DFT results

PBEsol gives Mg3Cd2O5 (space group Immm) a longest Cd–neighbour distance in the first coordination sphere of 2.408 Å.
CHGNet 0.3.0 (machine-learned potential) gives Si a cell volume per atom of 20.4 A^3/atom. As measured, Si (Fd-3m) has a volume of 20.02 Å³/atom (300 K, diffraction).
PBE predicts that cubic RuTe2 (remark: doubtful: the gap is so narrow that the bands may be crossed or inverted) has a calculated energy gap of 0.09 eV. In experiments on RuTe2 (Pa-3), the band gap is 0.39 eV (single crystal, optical absorption).
PBE0@PBE gives an isolated sheet of GaSBr (-0.5% biaxial strain in its plane) an E_vac − E_VBM of 7.20 eV.
rigid-ion Morse (force field) predicts that ScAlO3 (space group R3c) (+3% biaxial strain in the (0001) plane) has a strain energy per atom of 25.76 meV atom⁻¹ and an average in-plane stress (tensile positive) of 13.23 GPa.
PBEsol gives GdCo3B2 (space group P6/mmm) (+1.5% uniaxial strain along [0001]) a net spin moment of 1.15 μ_B/atom. In experiments on unstrained GdCo3B2 (P6/mmm), the saturation moment per atom is 1.08 μB.
PBE predicts that MoP (space group P-6m2) (at 2.5 GPa) has a density of states within about 0.2 eV of the Fermi energy of 0.371 states/eV per atom and an average electron speed at the Fermi level of 6.520 10⁵ m/s.
PBEsol gives Mg2ZnO3 (space group I4/mmm) (+1.6% uniaxial strain along [100], other dimensions held) a strain energy per atom of 2.143 meV atom⁻¹ and a uniaxial stress (tension positive) of 4.848 GPa.